First-principles data

CoZnSi (P21/m)
functional: MACE-MPA-0 (machine-learned potential)
remark: without LO-TO splitting
ω_max(Γ): 408 cm⁻¹

AuAg2Zn (I-4m2)
functional: PBEsol
remark: without LO-TO splitting
ω_max(Γ): 176 cm⁻¹

BaSi2 (P6/mmm)
functional: PBEsol
remark: without LO-TO splitting
ω_max(Γ): 438 cm⁻¹
experiment: BaSi2 (orthorhombic, Pnma): highest zone-centre phonon 486 cm⁻¹ (film, Raman microscopy)

SnGeSe4 (C2), uniaxial strain ∥ [100]: -3%
functional: PBEsol
remark: without LO-TO splitting
ω_max(Γ): 277 cm⁻¹

Ba2O2Te (C2/m)
functional: r2SCAN
remark: without LO-TO splitting
ω_max(Γ): 871 cm⁻¹

Sr2Au4ZnAgAl4 (C2/m), at 1 GPa
functional: PET-MAD-S 1.6 (machine-learned potential)
remark: without LO-TO splitting
ω_max(Γ): 301 cm⁻¹

GaCl2I (P-1)
functional: rVV10
remark: without LO-TO splitting
ω_max(Γ): 386 cm⁻¹

MgHg2Zn3Te6 (P3m1), -3.6% axial strain along [0001] at fixed cross-section
functional: PET-OMAD-S+D3(BJ) (machine-learned potential)
remark: without LO-TO splitting
ω_max(Γ): 303 cm⁻¹

Ta2Si (I4/mcm), uniaxial strain ∥ [100]: -1.2%
functional: MACE-MPA-0 (machine-learned potential)
remark: without LO-TO splitting
ω_max(Γ): 385 cm⁻¹

Ga2PbBr6 (R3), (0001)-plane biaxial strain: -1.5%
functional: SevenNet-0+D3(BJ) (machine-learned potential)
remark: without LO-TO splitting
ω_max(Γ): 261 cm⁻¹

Ba2CaSbBr2Cl (P4/mmm), keeping the Sr2CaSbBr2Cl lattice
functional: r2SCAN
remark: without LO-TO splitting
ω_max(Γ): 187 cm⁻¹

Ag2Sc2SeSTe2 (P1), keeping the Ag2In2SeSTe2 lattice
functional: r2SCAN
remark: without LO-TO splitting
ω_max(Γ): 335 cm⁻¹

Ni2WCu (P4/mmm)
functional: PBEsol
remark: without LO-TO splitting
ω_max(Γ): 273 cm⁻¹

YGa3N4 (I-42m)
functional: r²SCAN+D3(BJ)
remark: without LO-TO splitting
ω_max(Γ): 653 cm⁻¹

Na3AsS4 (Pmn21)
functional: r2SCAN
remark: without LO-TO splitting
ω_max(Γ): 421 cm⁻¹

HgZn4Te5 (R3m), at 1 GPa
functional: PBEsol
remark: without LO-TO splitting
ω_max(Γ): 200 cm⁻¹

BaCaMg (I4mm), (110)-plane biaxial strain: -1%
functional: PET-OMat-S (machine-learned potential)
remark: without LO-TO splitting
ω_max(Γ): 176 cm⁻¹

VRh3 (Pm-3m), -1.5% uniaxial strain along [111]
functional: HSE06
remark: without LO-TO splitting
ω_max(Γ): 260 cm⁻¹

SrBiS2Cl (C2/m), keeping the CaBiS2Cl lattice
functional: r2SCAN
remark: without LO-TO splitting
ω_max(Γ): 308 cm⁻¹

chalcopyrite CuAlTe2, (100) in-plane biaxial strain of +3%, no out-of-plane cell relaxation
functional: HSE06
remark: without LO-TO splitting
ω_max(Γ): 306 cm⁻¹

In4AsPBi2 (I-4)
functional: N12
remark: without LO-TO splitting
ω_max(Γ): 293 cm⁻¹

BaPt2Zn2 (I4/mmm)
functional: PET-OMAD-S (machine-learned potential)
remark: without LO-TO splitting
ω_max(Γ): 178 cm⁻¹

NiCo (Pm-3m)
functional: r2SCAN
remark: without LO-TO splitting
ω_max(Γ): 253 cm⁻¹

Ba3In4O9 (R-3)
functional: PBEsol
remark: without LO-TO splitting
ω_max(Γ): 667 cm⁻¹